Computed values

Formula, Space group, Case, Method, Atomic volume [Å3/atom], measured
MgSiO₃, C2/m, (001)-plane biaxial strain: +1.5%, rigid-ion Morse (force field), 10, unstrained MgSiO3 (Pbca): volume = 10.42 Å³/atom (diffraction)